AlPS4 in I222, at 600 K / r²SCAN+rVV10 / a-axis lattice thermal conductivity 8.1 W/mK
Ba2OTe in P4/nmm, at 600 K / r²SCAN+rVV10 / κph 1.4 W/mK / isotope-pure lattice thermal conductivity (LTC) 1.4 W/mK / polycrystalline lattice thermal conductivity (100 nm grain size) 1.3 W/mK / lattice thermal diffusivity αL 1.1 mm²/s / isochoric heat capacity Cv 1.29 MJ/(m³ K) / heat-capacity-weighted anharmonic phonon linewidth as a percentage of frequency 6.7
Cs2KMn(CN)6 in P21/c / r2SCAN (remark: without LO-TO splitting) / highest Γ-point phonon frequency 2174 cm^-1; vs expt.: highest zone-centre phonon = 2116 cm⁻¹ (powder, infrared absorption)
fibrous red phosphorus / r²SCAN and r²SCAN+rVV10 / highest polar LO phonon frequency 476 cm^-1
ErAgTe2 in P-421m / r²SCAN+rVV10 and r²SCAN / maximum thickness-shear electromechanical coupling coefficient k² 2.0 % / largest effective e31 of a substrate-clamped film 0.56 C/m² / maximum harvesting FOM (e31,f)²/(ε_0ε_r) 2.1 GPa
ZnIn2Se3S in P1, electron transport / HSE06 + spin-orbit coupling / thermoelectric power (TEP) at 600 K with doping of 1e+18 per cubic centimetre -359 μV K⁻¹ / thermoelectric power (TEP) at 600 K with doping of 1e+19 per cubic centimetre -175 μV K⁻¹ / thermoelectric power (TEP) at 600 K with doping of 1e+20 per cubic centimetre -55 μV K⁻¹
germanium monoxide in Pmn21 / r²SCAN and r²SCAN+rVV10 (remark: signs depend on the cell's orientation) / ionic Pockels tensor component r33^ion -1.98 pm/V / ionic Pockels tensor component r23^ion -0.22 pm/V / ionic Pockels tensor component r42^ion -0.16 pm/V / ionic Pockels tensor component r13^ion -1.44 pm/V / ionic Pockels tensor component r51^ion 0.14 pm/V
SrAuBi2 in Cmcm, Sr 3d core level, reference: strontium, in space group 225 / r2SCAN / core-electron binding energy (CEBE) measured from the Fermi level 134.10 eV / core-level binding energy shift -0.10 eV / initial-state contribution to the binding energy shift -0.40 eV / screening correction to the initial-state core-level shift 0.30 eV